Calculated properties

Formula & Symmetry & System & Functional & Result & measured \\
\hline
Nb$_2$Si$_2$CN & P4mm, no. 99 & - & r2SCAN meta-GGA & energy of formation -0.3 eV per atom & - \\
GeSi3 & P3m1 & - & DFT (PBEsol) & volume 21 Å³ per atom & - \\
B1 LaS & - & -0.8% biaxial strain in the (001) plane & DFT (PBE) & resistivity times mean free path, ρλ (in the basal plane) 11.03 10⁻¹⁶ Ω m²; resistivity times mean free path, ρλ (along c) 11.38 10⁻¹⁶ Ω m²; energy relative to the unstrained cell 2.364 meV/atom; mean in-plane stress, positive in tension -1.803 GPa & - \\
rock-salt LaP & Fm$\bar{3}$m, no. 225 & - & TPSS & calculated band gap 0.0 eV & - \\
B19 WIr & Pmma & - & DFT (PBEsol) & volume 15 Å³ per atom & volume = 14.78 Å³/atom (diffraction) \\
Ru$_3$Ag & P4/mmm, no. 123 & - & DFT (PBEsol) & density of states within about 0.2 eV of the Fermi level 1.283 states/eV per atom; shear modulus (Hill average) 116.4 GPa; Young's modulus (Hill average) 302.1 GPa; elastic constant C11 454.8 GPa; elastic constant C12 130.6 GPa; elastic constant C13 191.0 GPa & - \\
wurtzite AlAs & P63mc & - & GW (G0W0@PBE) & calculated smallest direct gap 2.595 eV & AlAs (F-43m): smallest direct gap = 3.01 eV (300 K) \\
zinc-blende BP & F-43m & -0.75% biaxial strain in the (110) plane & HSE06@PBE & calculated band gap 1.9 eV & unstrained BP (adamantine, F-43m): band gap = 2.0 eV (300 K) \\
ZrTa$_2$C$_3$ & I4/mmm, no. 139 & - & r2SCAN meta-GGA & energy of formation -0.8 eV per atom & - \\
TiRu3Nb2 & P-3m1 & - & PBE+rVV10L & calculated band gap 0.0 eV & - \\
ordered Sc$_{0.5}$Al$_{0.5}$N & P3m1, no. 156 & - & GW (G0W0@PBE) & calculated smallest direct gap 4.513 eV & - \\
ordered In$_{0.5}$Al$_{0.5}$P & P3m1, no. 156 & -4.5% biaxial strain in the (0001) plane & DFT (PBEsol) & strain normal to the (0001) plane 2.576 % & - \\